First-principles data

Formula; Symmetry; System; Method; Remark; Result; experiment
Mg3BN3; P4/mmm, tetragonal; +1.5% strain applied along the [001] axis; r²SCAN; -; atomic volume 11 Å3/atom; unstrained Mg3BN3 (P63/mmc): volume = 12.46 Å³/atom (diffraction)
VW3Se8; Pmm2, orthorhombic; under biaxial strain of -1.5% in the (010) plane; LDA; -; density of states within about 0.4 eV of the Fermi energy 0.328 states/eV per atom; -
Zr2PtSi2; Immm, orthorhombic; -; LDA; -; density of states within about 0.2 eV of the Fermi energy 0.563 states/eV per atom; -
Cu3AsTe4; Pmn21, orthorhombic; under biaxial strain of -1.5% in the (001) plane; PET-OMat-S (machine-learned potential); -; "E(ε) − E(0) 3.186 meV/atom; average of the two in-plane principal stresses (tension taken as positive) -1.286 GPa"; -
FeSn2; Fddd, orthorhombic; nonmagnetic calculation; AM05; -; calculated band gap Eg 0.0 eV; -
Pb2LiCuS2F2; P-4m2; -3.6% biaxial strain in the (001) plane; r²SCAN; -; CBM effective mass 0.32 m_0; -
ZnAl2Se4; R-3m, rhombohedral; -; HSE06+D3; -; atomic volume 24 Å3/atom; ZnAl2Se4 (I-4): volume = 23.58 Å³/atom (diffraction)
Cu4ZnCdO8; F-43m, cubic; -; LDA; doubtful; atomic volume 10 Å3/atom; -
vacancy-ordered double perovskite Rb2PtCl6; Fm-3m, cubic; under biaxial strain of +1% in the (001) plane; vdW-DF2; -; "E(ε) − E(0) 0.402 meV/atom; average of the two in-plane principal stresses (tension taken as positive) 0.207 GPa"; -
YSc2In3N6; Cm, monoclinic; -; PBEsol; -; atomic volume 12 Å3/atom; -
YLuSc2O6; P-3m1, trigonal; -; CAM-B3LYP; -; calculated band gap Eg 8.0 eV; -
Pd2Cd; P63/mmc, hexagonal; -; PET-OMat-S (machine-learned potential); -; E_f -0.3 eV/atom; -
V2TiSi2C5; P3m1, trigonal; -; PET-OMat-S (machine-learned potential); -; "arithmetic mean of the Voigt and Reuss shear moduli 61.89 GPa; isotropic Young's modulus in the Voigt–Reuss–Hill (VRH) scheme 167.1 GPa; elastic stiffness coefficient c11 315.6 GPa; elastic stiffness coefficient c12 116.0 GPa; elastic stiffness coefficient c13 122.0 GPa; elastic stiffness coefficient c33 319.9 GPa"; -
thiourea (CH4N2S); Pnma, orthorhombic; external pressure of 4 GPa; HSE06+D3; -; "maximum first-shell bond length around carbon 1.324 angstrom; (V − V0)/V0 -19.02 %"; -
Sc2Hg3Sb4; P-43m, cubic; -; PBEsol; -; calculated band gap Eg 0.3 eV; -
Cd2CuHgTe4; Pmm2, orthorhombic; -; MACE-MPA-0 (machine-learned potential); -; "arithmetic mean of the Voigt and Reuss shear moduli 12.24 GPa; isotropic Young's modulus in the Voigt–Reuss–Hill (VRH) scheme 33.16 GPa; maximum phonon frequency at Γ (simulation cell) 141.8 cm-1; ν (Hill average) 0.355; longitudinal sound velocity vl (polycrystalline) 2.991 km s⁻¹; aggregate shear-wave velocity VS 1.419 km s⁻¹"; -